Simulation summary

Formula, Symmetry, Theory, Atomic volume [A^3/atom], measured
Ag1 As1 Mg1, Pnma, r2SCAN+rVV10, 18.8, Ag1 As1 Mg1 (F-43m): volume = 20.25 Å³/atom (diffraction)
TiMoPt2, Pmmm, DFT-r2SCAN, 15.1, -
Li1 Sn1, R-3m, DFT-r2SCAN, 24.2, Li1 Sn1 (P2/m): volume = 20.53 Å³/atom (diffraction)
IrZn4C3, P-1, DFT-r2SCAN, 12.7, -
GaNb4S8, F-43m, DFT-r2SCAN, 19.4, "volume = 19.14 Å³/atom (293 K, diffraction)"
Cu2 O4 Th1, I41/a, r2SCAN+U, 11.9, -
Cd2TaN3, Cmc21, B3LYP, 15.9, -
As2 Hf1 Ni1, P63/mmc, r2SCAN+rVV10, 16.5, -
Al4 Ni3, Cmmm, DFT-r2SCAN, 12.9, -
Se1 Si1 Te1, P21/c, r2SCAN+rVV10, 29.9, -
Al1 Hg1 Sb3 Si1, Pm, r2SCAN+rVV10, 27.9, -
Ga1 Hf2 O4, Pc, DFT-r2SCAN, 12.7, -
rock-salt yttrium antimonide, -, r2SCAN+rVV10, 29.6, volume = 29.28 Å³/atom (diffraction)
Ag5 O4 P1, P31m, r2SCAN+rVV10, 14.2, -
Cu5 In1 O4, P2/c, DFT-r2SCAN, 12.8, -
GeMoO4, P2/c, DFT-r2SCAN, 10.0, -
Ca1 Mo3 P1, I4/mmm, DFT-r2SCAN, 17.8, -
Ni2 Si1 Ta1, Cmcm, DFT-r2SCAN, 12.6, -
Mn1 O5 V2, C2/c, r2SCAN+U, 12.4, -
cyanogen chloride, Pmmn, DFT-r2SCAN, 21.0, volume = 21.63 Å³/atom (diffraction)
dysprosium vanadate, Cmc21, DFT-r2SCAN, 11.4, DyVO4 (I41/amd): volume = 13.42 Å³/atom (diffraction)
Cr3 Cu1 Fe5 Ni3 O16, Cm, DFT-r2SCAN, 10.2, -
Ce1 Mo1 O3, Pnma, r2SCAN+U, 13.3, -
Heusler TiMnCo2, -, DFT-r2SCAN, 12.5, -